CdC4N2H4Cl2 (C2/m): theory against experiment

Volume. Calculations give 13.19 Å³/atom with r2SCAN+SOC, 14.17 Å³/atom with PET-OMat-S (machine-learned potential), 12.6 Å³/atom with r2SCAN+rVV10, 14.25 Å³/atom with HSE06, 13.19 Å³/atom with r2SCAN and 12.99 Å³/atom with PBEsol. Experiment gives 12.78 Å³/atom (295 K, diffraction).